Compound & Symmetry & Functional & Mean atomic volume [Å3/atom] & measured \\
\hline
AuVO₃ & Fmmm, orthorhombic & r2SCAN & 15.5 & - \\
SeO₂ & Ama2, orthorhombic & r2SCAN+rVV10 & 13.9 & SeO2 (P42/mbc): volume 14.65 Å³/atom (173 K, diffraction) \\
Hg5Zn7S12 & P21 & r2SCANh & 21.9 & - \\
Li₂Si₁₃C₁₃ & R3m, rhombohedral & PBEsol & 10.7 & - \\
Mn₃FeNi₆ & C2/m, monoclinic & r2SCAN & 11.6 & - \\
Cu2Mg5Cd3I18 & P321 & r2SCAN+rVV10 & 32.9 & - \\
Bi₂MgO₂F₄ & Pbca, orthorhombic & HSE06 & 13.2 & - \\
ordered LaGa₀.₅Al₀.₅O₃ & R3̄, rhombohedral & HSE06 & 11.3 & - \\
orthorhombic BaBr₂ & Pnma, orthorhombic & r2SCAN & 34.5 & volume 33.90 Å³/atom (diffraction) \\
BaSrBiI & R3m & r2SCAN+rVV10 & 43.1 & - \\
Cr₂S₃ & R3̄c, rhombohedral & r2SCAN & 17.1 & - \\
Ca2Ge7O16 & P-4b2 & HSE06 & 12.1 & volume 11.92 Å³/atom (295 K, diffraction) \\
BiAs & R3m, rhombohedral & r2SCAN+rVV10 & 27.9 & - \\
Cs₂HfWB₂O₉ & Pna2₁, orthorhombic & r2SCAN & 18.6 & - \\
Ca₆MgZrIr & P4/nmm, tetragonal & r2SCAN & 35.3 & - \\
TiTaRe₂ & Fm3̄m, cubic & PBEsol & 15.3 & - \\